CoFe4Mn2Ni5 (Pmm2); GGA-PBEsol; unit cell dimension a: 2.449 angstrom; lattice constant b: 3.517 angstrom; lattice constant c: 14.73 angstrom; crystal density: 8.975 g/cm3; mean nearest-neighbour distance: 2.429 angstrom; minimum first-shell coordination distance d_min of Co: 2.397 angstrom
CsLaOTe (R3m); r²SCAN (remark: doubtful); directionally averaged hole effective mass (harmonic mean): 0.523 mₑ
PdPtAu7 (P-31m); EAM (force field); K0: 172 GPa
CdClI (P21/m), +1.2% uniaxial strain parallel to [001]; HSE06+D3; average electron effective mass: 0.32 mₑ
antiperovskite InNSc3 (Pm-3m), under 1.5 GPa; r2SCAN-L; cell volume per atom: 17.4 Å³ per atom [experimental value: InNSc3 (Pm-3m) at ambient pressure: volume = 17.60 Å³/atom (diffraction)]
PtRu (P4/mmm), [001]–[100] shear strain: +2.25%; LDA; calculated VBM–CBM gap: 0.00 eV
C14H4S12 (P-1), under 6 GPa; r2SCAN+D3(BJ)-ATM; cell volume per atom: 12.3 Å³ per atom [experimental value: C14H4S12 (P-1) at ambient pressure: volume = 15.67 Å³/atom (292 K, diffraction)]
Co2Pd3 (C2/m); GGA-PBEsol; lowest ω_opt(Γ) (< 0 if imaginary): 132.7 1/cm
AuCd4 (I4/mmm); HSE12s (remark: doubtful: it relaxed to a cell whose proportions differ from the given one's by over 8%); cell volume per atom: 21.1 Å³ per atom
AsC2GaMn4 (P-6m2), under 3 GPa; GGA-PBEsol; magnetic moment: 0.80 μ_B/atom
GaPO4 (gallium(III) phosphate) (P6222); DD-RSH-CAM; calculated VBM–CBM gap: 9.68 eV [experimental value: GaPO4 (P3121): band gap = 7.1 eV]
IrNbO6Sr2 (Fm-3m); GGA-PBEsol (remark: doubtful); directionally averaged hole effective mass (harmonic mean): 1.484 mₑ
Cu4AlGa (Pmc21), on the lattice of Au4AlGa; HSE; average DOS within approximately ±0.4 eV of the Fermi level: 0.250 states/eV per atom
anatase titanium(IV) oxide, [001]–[110] shear strain: +1.5%; vdW-DF-cx; average electron effective mass: 0.55 mₑ [experimental value: unstrained TiO2 (anatase, I41/amd): electron mass = 1 m_e (smallest effective mass, slightly oxygen-deficient)]
Cu8In3Sn (R3m); LDA; cell volume per atom: 14.0 Å³ per atom
Ge2Hf2NiPt (R3m); mTASK; calculated VBM–CBM gap: 1.03 eV